compound & symmetry & system & method & result & measured \\
\hline
K5HF4 & R-3m & - & BEEF-vdW & theoretical smallest direct gap 4.669 eV & - \\
Al2Ba2O5 & P4/mmm & at p = 20 GPa & DFT-r2SCAN & theoretical smallest direct gap 1.450 eV & - \\
C5H5FBrN & P21/m & at p = 1.5 GPa & DD-r2SCANH & theoretical smallest direct gap 5.063 eV & - \\
C10H8BrAs3O2 & P21/m & - & B1WC & theoretical smallest direct gap 2.533 eV & - \\
SnSi2O6 & C2 & - & HSEsol & theoretical smallest direct gap 5.347 eV & - \\
C10H10Fe & P21/c & at p = 4 GPa & GW (G0W0 from HSE06) & theoretical smallest direct gap 5.371 eV & - \\
TaRb3Te4 & I-43m & +2.4% biaxial strain parallel to (001) & DFT-r2SCAN & theoretical smallest direct gap 1.659 eV & - \\
silver aluminium diselenide (AgAlSe2) & P-4m2 & -1.5% biaxial strain parallel to (001) & HSEsol & theoretical smallest direct gap 1.766 eV; median energy of the optical transitions 6.408 eV & unstrained AgAlSe2 (I-42d): band gap 2.55 eV \\
C7H6ClN3O4S2 & P1 & +1.5% biaxial (001) strain at constant perpendicular cell length & MS1 & theoretical smallest direct gap 3.896 eV & - \\
Au2RbCsSSe & Amm2 & - & LAK & theoretical smallest direct gap 1.864 eV & - \\
RbSeO2F & P21/m & +1.6% biaxial (001) strain at constant perpendicular cell length & WC & theoretical smallest direct gap 3.693 eV & - \\
SnSb2Te4 & R-3m & at p = 1.5 GPa & HSEsol & theoretical smallest direct gap 0.279 eV & - \\
SnCd2SiP4 & I-4 & - & GLLB-SC & theoretical smallest direct gap 2.175 eV & - \\
CuAgCdSnSe2Te2 & P1 & - & TASK & theoretical smallest direct gap 0.418 eV & - \\
ScHSSe & Cmc21 & +1% biaxial strain parallel to (010) & rev-vdW-DF2 & theoretical smallest direct gap 1.406 eV & - \\
Na4In4As3P & P1 & - & DFT-r2SCAN & theoretical smallest direct gap 0.782 eV & - \\